{"compound": "SrMg2 Laves phase", "system": "(10-12) facet", "method": "r2SCAN", "surface energy γ [J/m^2]": 0.65}
{"compound": "LaPdIn4", "space_group": "No. 63", "system": "(150) facet", "method": "RPBE", "surface energy γ [J/m^2]": 0.60}
{"compound": "Zr2RhCu", "space_group": "No. 11", "method": "r2SCAN", "density [g cm⁻³]": 8.10, "decomposition energy (negative if stable) [meV per atom]": -12, "cohesive energy Ec [eV atom⁻¹]": 5.71, "DOS at EF [per eV per atom]": 0.55}
{"compound": "Pd6Hg2B", "space_group": "No. 225", "method": "r2SCAN", "magnetic moment [μ_B/atom]": 0.00}
{"compound": "AuSn8W7O32", "space_group": "P1", "method": "r2SCAN", "mean atomic volume [Å³ per atom]": 13.8}
{"compound": "Sc3S2", "space_group": "No. 186", "method": "r2SCAN+rVV10", "density [g cm⁻³]": 3.41, "decomposition energy (negative if stable) [meV per atom]": 22, "cohesive energy Ec [eV atom⁻¹]": 5.47, "DOS at EF [per eV per atom]": 0.47}
{"compound": "Mg2Si2Sb3P", "space_group": "C2", "method": "HSE06", "magnetic moment [μ_B/atom]": 0.00}
{"compound": "In2Ga4O9", "space_group": "No. 165", "method": "PBEsol", "mean atomic volume [Å³ per atom]": 10.7}
{"compound": "Pb15ZnZr16O48", "space_group": "No. 44", "method": "HSE06", "enthalpy of formation [eV atom⁻¹]": -2.53}
{"compound": "Y4Sb3Se", "space_group": "No. 166", "system": "(01-18) facet", "method": "r2SCAN", "electron work function [eV]": 3.48}
{"compound": "gamma-Ca2GeO4", "system": "(100) facet", "method": "r2SCAN", "surface energy γ [J/m^2]": 0.98}
{"compound": "LaWO4", "space_group": "P2/c", "system": "(010) surface, on: anion", "method": "r2SCAN+U", "H adsorption energy at an anion site [eV]": -0.13}
{"compound": "YbB12", "space_group": "No. 225", "method": "r2SCAN+rVV10", "density [g cm⁻³]": 4.85, "decomposition energy (negative if stable) [meV per atom]": 23, "cohesive energy Ec [eV atom⁻¹]": 6.23, "DOS at EF [per eV per atom]": 0.26, "expt.": "density 4.824 g/cm³ (UB12 type)"}
{"compound": "Gd11ScAl20O48", "space_group": "F222", "method": "r2SCAN", "bulk modulus K [GPa]": 185}
{"compound": "Dy11S16", "space_group": "No. 18", "system": "(010) facet", "method": "the study of a molecule's splitting in DFT (r2SCAN, on a path from the gas that only a learned potential relaxed)", "remark": "on (010)", "energy barrier for dissociating gaseous H2 on the surface (r²SCAN) [eV]": 0}
{"compound": "perovskite CaCrO3", "method": "r2SCAN+U", "largest atomic magnetic moment [μB]": 1.63, "saturation magnetization [T]": 0.00, "energy of the lowest non-ferromagnetic order relative to the ferromagnetic state [meV per magnetic atom]": -16, "expt.": "ordered moment 1.2 μB (perovskite, for Cr, quoted experimental value)"}
{"compound": "Ti2VO6", "space_group": "No. 136", "method": "HSE06 (on a learned potential's structures, which DFT didn't relax again where its forces were small, with any size correction from that potential's own relaxations, and in HSE06's lattice)", "remark": "here with no correction for the supercell's size", "HSE06 migration energy for vacancy-mediated O diffusion along the most favorable pathway [eV]": 1.20}
{"compound": "B2 ScPd", "system": "(110) facet", "method": "r2SCAN", "electron work function [eV]": 3.61}
{"compound": "V15RuP64", "space_group": "No. 5", "method": "r2SCAN", "enthalpy of formation [eV atom⁻¹]": -0.45}
{"compound": "Bi7CrSb24S48", "space_group": "No. 1", "method": "r2SCAN+rVV10", "mean atomic volume [Å³ per atom]": 24.9}
{"compound": "CaZnO2", "space_group": "No. 62", "method": "r2SCAN", "bulk modulus K [GPa]": 109}
{"compound": "antifluorite Mg2Ge", "space_group": "Fm-3m", "method": "HSE06", "computed minimum direct band gap [eV]": 1.80, "expt.": "smallest direct gap 1.64 eV (antifluorite, E0 transition at k = 0, tentative assignment, electroreflectance)"}
{"compound": "NaInW2O8", "space_group": "No. 13", "method": "r2SCAN+rVV10", "computed band gap [eV]": 3.71}
{"compound": "Ba3Fe3Ge2NbO14", "space_group": "No. 150", "method": "HSE06", "remark": "the magnetic order is undecided", "largest atomic magnetic moment [μB]": 3.84, "saturation magnetization [T]": 0.17, "energy of the lowest non-ferromagnetic order relative to the ferromagnetic state [meV per magnetic atom]": -17}
{"compound": "Fe2Al", "space_group": "No. 164", "method": "r2SCAN", "magnetic moment [μ_B/atom]": 1.59}
{"compound": "Ba7MnTa16O48", "space_group": "No. 162", "method": "r2SCANh", "computed band gap [eV]": 5.24}
{"compound": "Ba3Ga2N4", "space_group": "Pnna", "method": "r2SCAN", "modulus of rigidity [GPa]": 32, "modulus of elasticity [GPa]": 84}
{"compound": "SmAg3Se3", "space_group": "No. 148", "method": "r2SCAN+rVV10", "bulk modulus K [GPa]": 49}
{"compound": "FeAl7W8O32", "space_group": "No. 8", "method": "r2SCAN+U", "modulus of rigidity [GPa]": 145, "modulus of elasticity [GPa]": 367}
{"compound": "Ga2Al2GeO8", "space_group": "C2/m", "method": "r2SCAN", "modulus of rigidity [GPa]": 98, "modulus of elasticity [GPa]": 249}
{"compound": "GdMn3V4O12", "space_group": "No. 204", "method": "HSE06", "computed minimum direct band gap [eV]": 1.85, "density [g cm⁻³]": 5.83, "decomposition energy (negative if stable) [meV per atom]": 69}
{"compound": "Bi2In4S9", "space_group": "No. 11", "method": "r2SCAN+rVV10", "enthalpy of formation [eV atom⁻¹]": -0.67}